First-principles data

TiNb$_2$Si$_2$C$_5$ (P3m1)
functional: DFT-PBEsol
theoretical band gap: 0.00 eV

TaCoCu$_4$ (F$\bar{4}$3m), at the lattice parameters of TaIrCu$_4$
functional: DFT-HSE06
theoretical band gap: 0.00 eV

K$_2$CaZnSTe$_2$ (Cm)
functional: DFT-PBEsol
theoretical band gap: 1.99 eV

GaAl$_2$N$_3$ (P4/nmm), +2.4% biaxial strain parallel to (110), zero out-of-plane strain
functional: DD-RSH-CAM
theoretical band gap: 3.73 eV
experiment: GaAl2N3 (alloy, P63mc): band gap = 4.87 eV (film, optical transmittance and reflectance)

ScHfRuPt (F$\bar{4}$3m)
functional: SOGGA
theoretical band gap: 0.00 eV

Al$_4$NP$_2$As (P$\bar{4}$m2), at the lattice parameters of Ga$_4$NP$_2$As
functional: DFT-r2SCAN
theoretical band gap: 1.25 eV

Mn$_5$Os (Cmmm)
functional: DFT-PBEsol
remark: doubtful
theoretical band gap: 0.00 eV

SnGeSi (P3m1)
functional: HISS+SOC
theoretical band gap: 0.19 eV

Ge$_3$In$_2$S$_6$ (R3m)
functional: DFT-HSE06
theoretical band gap: 0.00 eV

K$_3$LuBr$_6$ (R3)
functional: DFT-HSE06
theoretical band gap: 5.78 eV

MgWRh$_2$ (Cmmm)
functional: DFT-PBEsol
theoretical band gap: 0.00 eV

AgGaBr$_2$I$_2$ (P1)
functional: DFT-HSE06
theoretical band gap: 3.69 eV

HfMo$_3$SSe$_5$Te$_2$ (Pm)
functional: HISS
theoretical band gap: 0.00 eV

CaGe$_2$Ir$_2$ (I4/mmm)
functional: HISS
theoretical band gap: 0.00 eV

ScRhPtPd (Pmmm)
functional: DFT-r2SCAN
theoretical band gap: 0.00 eV

LiTiZnGa (Pmmm)
functional: vdW-DF-cx
theoretical band gap: 0.00 eV